Computed values

corundum-type In2O3 [R-3c]
functional: GGA-PBE
bulk modulus: 150 GPa
experimental value: bulk modulus = 176 GPa (powder, room-temperature X-ray diffraction in a diamond anvil cell)

rhombohedral IrNi₃ intermetallic [R3̄m]
functional: SevenNet-0 (machine-learned potential)
bulk modulus: 247 GPa

cubic RbMgF₃ (rubidium magnesium fluoride) [Pm3̄m], cell parameters taken from KMgF₃
functional: DFT-LDA
bulk modulus: 115 GPa

orthorhombic H₂Mg₂SiO₅ [Imm2]
functional: MACE-MPA-0 (machine-learned potential)
bulk modulus: 69 GPa

tetragonal CdO (cadmium oxide) [P4₂/mnm]
functional: GGA-PBE
bulk modulus: 82 GPa
experimental value: CdO (Fm-3m): bulk modulus = 147 GPa (powder, high-pressure X-ray diffraction)

L12 Pt₃Mn [Pm3̄m]
functional: GGA-PBE
bulk modulus: 216 GPa

orthorhombic FePt₃Pd₂ intermetallic [Pmmm]
functional: EAM (force field)
bulk modulus: 257 GPa

hexagonal cobalt aluminum silicide Co₄AlSi [P6̄m2]
functional: SevenNet-0 (machine-learned potential)
bulk modulus: 189 GPa

hexagonal CaTeO₄ (calcium tellurate) [P6₂22]
functional: MACE-MPA-0 (machine-learned potential)
bulk modulus: 53 GPa

rhombohedral NbSi₆C₇ [R3m]
functional: MACE-MPA-0 (machine-learned potential)
bulk modulus: 204 GPa

Mn [Fm-3m]
functional: SevenNet-0 (machine-learned potential)
bulk modulus: 253 GPa
experimental value: Mn (I-43m): bulk modulus = 118 GPa (293 K)

TaNbN2 [P3m1]
functional: PET-MAD-S 1.6 (machine-learned potential)
bulk modulus: 239 GPa

monoclinic Ga₂In₄PAs₅ [C2]
functional: SevenNet-0 (machine-learned potential)
bulk modulus: 48 GPa

monoclinic ordered Ta₀.₅Nb₀.₅C [C2/c]
functional: PET-OMAD-S (machine-learned potential)
bulk modulus: 291 GPa

rhombohedral niobium nitride Nb₃N₂ [R3̄m]
functional: PET-MAD-S 1.6 (machine-learned potential)
bulk modulus: 231 GPa

diamond (carbon)
functional: GGA-PBE
bulk modulus: 433 GPa
experimental value: bulk modulus = 442 GPa (diamond, isothermal)

Pt [Fm-3m]
functional: GGA-PBEsol
remark: doubtful
bulk modulus: 284 GPa
experimental value: bulk modulus = 278 GPa

orthorhombic ordered Hf₀.₂₅Zr₀.₇₅O₂ [C222]
functional: SevenNet-l3i5 (machine-learned potential)
bulk modulus: 177 GPa

monoclinic gold aluminum sulfide AuAlS₃ [Cc]
functional: PET-MAD-S 1.6 (machine-learned potential)
bulk modulus: 41 GPa

Mg2SnSiO6 [R3]
functional: MACE-MPA-0 (machine-learned potential)
bulk modulus: 155 GPa

antifluorite magnesium stannide [Fm3̄m]
functional: GGA-PBE
bulk modulus: 41 GPa
experimental value: bulk modulus = 41.3 GPa (Voigt average from measured stiffnesses)

hexagonal CrSi₂ (chromium disilicide) [P6₄22]
functional: GGA-PBE
bulk modulus: 196 GPa
experimental value: bulk modulus = 172 GPa (single crystal)

monoclinic ordered In₀.₅Ga₀.₁₂₅Al₀.₃₇₅N [Cm]
functional: PET-OMat-S (machine-learned potential)
bulk modulus: 145 GPa

rhombohedral zirconium oxide Zr₈O₁₃ [R3̄]
functional: MACE-MPA-0 (machine-learned potential)
bulk modulus: 150 GPa